First-principles data

1. Ga2ScN3 (I-4m2), on the lattice of Ga2AlN3: optB88-vdW calculated smallest valence-to-conduction band gap at the same k-point 2.686 eV
2. marcasite-type ruthenium diarsenide (Pnnm), at 2 gigapascals: PBEsol (remark: without LO-TO splitting) top zone-centre optical mode 311 1/cm
3. hexagonal As1 K1 Zn1 (P6_3/mmc): HSE06 calculated smallest valence-to-conduction band gap at the same k-point 1.266 eV
4. rocksalt calcium sulfide, -0.75% (001) biaxial strain: PBEsol Hill-averaged Poisson ratio 0.228, longitudinal wave velocity of the polycrystalline aggregate 6.721 km s⁻¹, polycrystalline shear wave velocity 3.991 km s⁻¹, Debye temperature from elastic wave velocities 469.2 K
5. hexagonal Cu1 Pt3 (P-6m2): PBE density of electronic states g(E) within roughly 0.2 eV on either side of the Fermi level 1.151 states/eV per atom, mean Fermi speed 4.184 10⁵ m/s
6. MgAgAs-type ScAuSn: GW (G₀W₀@PBE) calculated smallest valence-to-conduction band gap at the same k-point 1.680 eV
7. Heusler ZrCu2In: MS2 calculated band gap 0.00 eV
8. nitratine (sodium nitrate), at 5 gigapascals: PBEsol (remark: without LO-TO splitting) top zone-centre optical mode 1449 1/cm; vs experimental value: NaNO3 (R-3c): highest zone-centre phonon = 1384 cm⁻¹ (powder, film, micro-Raman)
9. L12 ScIn3: PBE density of electronic states g(E) within roughly 0.2 eV on either side of the Fermi level 0.491 states/eV per atom, mean Fermi speed 6.474 10⁵ m/s
10. tetragonal Hf1 N3 Nb1 Ta1 (I4mm): MACE-MPA-0 (machine-learned potential) lowest q = 0 optical phonon frequency ν_opt (minus sign if imaginary) 81.76 1/cm
11. cubic Ag (silver) (Fm-3m), at 4.5 gigapascals: SCC-DFTB (tight binding) density of electronic states g(E) within roughly 0.2 eV on either side of the Fermi level 0.326 states/eV per atom, mean Fermi speed 11.88 10⁵ m/s
12. trigonal Al1 Ga2 N3 (P3m1), +3% biaxial strain parallel to (0001), zero out-of-plane strain: PBEsol average nearest-neighbor distance ⟨dNN⟩ 1.948 Å, minimum distance from N to its nearest neighbors 1.907 Å, d_max from N to its first coordination shell 1.985 Å
13. KO3Cl phase II: PBEsol elastic modulus C33 14.35 GPa, elastic modulus C44 12.71 GPa, Hill-averaged Poisson ratio 0.232, longitudinal wave velocity of the polycrystalline aggregate 3.505 km s⁻¹, polycrystalline shear wave velocity 2.070 km s⁻¹, Debye temperature from elastic wave velocities 269.6 K
14. tetragonal Al1 Cu1 Ti1 (I4mm): r2SCAN formation energy -0.32 eV per atom
15. Hf2NbN3 (P-3m1): WC (remark: doubtful: it includes the strain energy of another functional's geometry) formation energy -1.65 eV per atom
16. CaF2-type cobalt disilicide, at 10 gigapascals: PBEsol electron-phonon resistivity at 300 K 7.8 μΩ cm; vs experimental value: CoSi2 (Fm-3m) at ambient pressure: resistivity = 15 μΩ cm (single crystal, 298 K, high residual resistivity from defects)